First-principles data

Crystal & Symmetry & Method & Result & measured \\
\hline
KCuSe & P63/mmc & r2SCAN+rVV10 & shear modulus 27 GPa; Young's modulus 67 GPa & - \\
(1 0 7) tetragonal Th3Cu4P4O2 surface & I4/mmm, tetragonal & the study of adsorption in HSE06+D4 (starting from r2SCAN's structures) & adsorption energy of H by HSE06+D4 -0.56 eV & - \\
(2 1 0) monoclinic ordered Cd0.0625Zn1.9375OSe surface & C2, monoclinic & r²SCAN & surface energy 0.55 J/m2 & - \\
MnFe7(AsO4)8 & Pm & r2SCAN+U & volume 12.4 Å³/atom & - \\
Ba2CaWO6 & Fm-3m & PBE0 & volume 14.8 Å³/atom & Ba2CaWO6 (I4/m): volume 14.81 Å³/atom (diffraction) \\
1T-chromium diselenide & - & optB86b-vdW & volume 19.9 Å³/atom & - \\
cubic Na2Sn2Se3 & I2_13, cubic & r2SCAN+rVV10 & energy of the cheapest swap of two unlike atoms 0.09 eV & - \\
orthorhombic YSnGe & Cmcm, orthorhombic & r²SCAN & volume 23.9 Å³/atom & - \\
beta-PbO & Pbcm & G0W0 with spin-orbit coupling & computed band gap 3.08 eV & band gap 2.8 eV (massicot) \\
monoclinic HgCd24Be7O32 & Cm, monoclinic & HSE06 & net magnetic moment 0.00 μB/atom & - \\
monoclinic lithium monoarsenide & P2_1/c, monoclinic & r2SCAN+rVV10 & computed least direct gap 0.96 eV & - \\
stannite-type AZTS & - & HSE06 & computed least direct gap 1.36 eV; computed band gap with spin-orbit coupling 1.34 eV & - \\